First-principles data

crystal, symmetry, system, functional, remark, result, measured
Sn4Se3Te, Pm, -, rev-vdW-DF2, -, hole conductivity effective mass (directional harmonic mean) 0.289 m₀, -
KNbO3, P4mm, -0.75% uniaxial strain along [110], r2SCAN+D3(BJ)-ATM, -, "frequency of the lowest Γ-point optical mode (negative values denote imaginary frequencies) -96.69 cm⁻¹; ε∞ (isotropic average) 5.086; n_avg (long-wavelength limit, mean over directions) 2.255", "unstrained KNbO3 (Amm2): electronic permittivity = 4.69, refractive index = 2.33 (at 633 nm)"
PbGeCSi, P3m1, -, r²SCAN, doubtful: it includes the strain energy of another functional's geometry, formation energy from the elements 0.62 eV/atom, -
AgFeC2O6, R-3, "ε_[0001] = -1%, uniaxial", GGA-PBE, not the ground state, magnetic moment 0.50 μ_B/atom, -
K2HgSnCl6 (potassium mercury tin chloride), P4/mmm, in the unit cell of K2PbSnCl6, GGA-PBE, -, average nearest-neighbor distance 2.938 Å; mean distance between the mercury site and the 6 closest atoms 2.767 Å, -
Al3As2Sb, Cm, in the unit cell of Ga3As2Sb, GGA-PBE, -, hole conductivity effective mass (directional harmonic mean) 0.205 m₀, -
Pt-Ni-Al compound PtNi3Al4, R3, -, r²SCAN, -, electronic DOS in a window of about ±0.2 eV centered on the Fermi energy 0.250 states/eV per atom, -
WS3 (tungsten sulfide), Imma, "+2% biaxial strain parallel to (010), zero out-of-plane strain", GGA-PBEsol, -, "electronic DOS in a window of about ±0.2 eV centered on the Fermi energy 0.571 states/eV per atom; energy difference ΔE with respect to the unstrained lattice 9.262 meV per atom; average in-plane normal stress (+ tensile, − compressive) 4.062 GPa", -
AgInCl4, C2/m, +1.5% biaxial strain in the (100) plane, PBE+D3(BJ), -, V/N 25.5 Å³/atom, -
Ni-Cu-Al compound NiCu2Al, P2/m, "+1% biaxial strain parallel to (001), zero out-of-plane strain", GGA-PBE, -, calculated bandgap 0.00 eV, -
Mo3SnTe8 (molybdenum tin telluride), -, "two-dimensional crystal, biaxially strained in plane by +2.4%", DFT-LDA, -, electronic DOS in a window of about ±0.2 eV centered on the Fermi energy 0.489 states/eV per atom, -
HfTiMo2Si8 (hafnium titanium molybdenum silicide), Pm, ε_biax = +1.6% in the (100) plane, GGA-PBEsol, -, V/N 14.7 Å³/atom, -
2H-SnS2, P-3m1, -, r2SCAN+rVV10, -, frequency of the lowest Γ-point optical mode (negative values denote imaginary frequencies) 210.7 cm⁻¹, -
Cu4Cl3Br, P3m1, -, r2SCAN+D3(BJ), -, effective mass of electrons 0.25 m₀, -
SiGe, P3m1, -, GGA-PBE, -, V/N 22.0 Å³/atom, -
SiGe2, Pnnm, -, GGA-PBE, -, formation energy from the elements 0.30 eV/atom, -
AlB5N6, Amm2, -, PBE+D2, doubtful: it includes the strain energy of another functional's geometry, formation energy from the elements -1.00 eV/atom, -
ScB3N4, Imm2, -, PET-MAD-S 1.6 (machine-learned potential), doubtful: it includes the strain energy of another functional's geometry, formation energy from the elements -0.60 eV/atom, -
HfSnO4 (hafnium tin oxide), Cmmm, "+3% [100] uniaxial strain, lateral dimensions fixed", GLLB-SC, -, calculated bandgap 4.19 eV, -
scheelite SrWO4, I41/a, under 7.5 GPa pressure, GGA-PBEsol, doubtful, effective mass of electrons 3.50 m₀, -
Au3InSb (gold indium antimonide), P2/m, -, DFT-LDA, -, electronic DOS in a window of about ±0.2 eV centered on the Fermi energy 0.360 states/eV per atom, -
Mg4Al6O12S, I-43m, on the lattice of Cd4Al6O12S, r²SCAN, doubtful, hole conductivity effective mass (directional harmonic mean) 8.117 m₀, -
Mn-Co-Pd-Pt compound MnCoPd3Pt3, Pmm2, in the unit cell of MnCoPd3Ni3, PW91, -, magnetic moment 0.90 μ_B/atom, -
Ge2HfTiO6, I4mm, -, GGA-PBEsol, -, frequency of the lowest Γ-point optical mode (negative values denote imaginary frequencies) -187.8 cm⁻¹, -
In4Se3S, P-3m1, P-3m1 order with 0% unlike pairs, rev-vdW-DF2, -, calculated bandgap 0.32 eV, -
CdCl2 (cadmium chloride), R-3m, [1-100]–[0001] shear strain: +3%, MACE-MPA-0+D3(BJ) (machine-learned potential), -, energy difference ΔE with respect to the unstrained lattice 0.296 meV per atom; shear stress τ 0.126 GPa, -
PbBr2 (lead bromide), Cmce, ε_biax = -1% in the (001) plane, DFT-LDA, without LO-TO splitting, ω_max(Γ) 158 cm⁻¹, -
rock-salt SnTe, -, -, mBJ, -, calculated bandgap 0.25 eV, band gap = 0.2 eV
BaCaHfTiO6, I-4, at 7.5 GPa, PET-OMAD-S+D3(BJ) (machine-learned potential), -, V/N 11.9 Å³/atom, -
Mn-Co-Pt compound MnCo6Pt, P4/mmm, "ε_[110] = -1%, uniaxial", PET-OMat-S (machine-learned potential), -, V/N 11.6 Å³/atom, -
HfZrS4 (hafnium zirconium sulfide), P-4m2, -, GLLB-SC, -, effective mass of electrons 0.51 m₀, -
VNbO4, Cmmm, -, r²SCAN, -, V/N 11.0 Å³/atom, -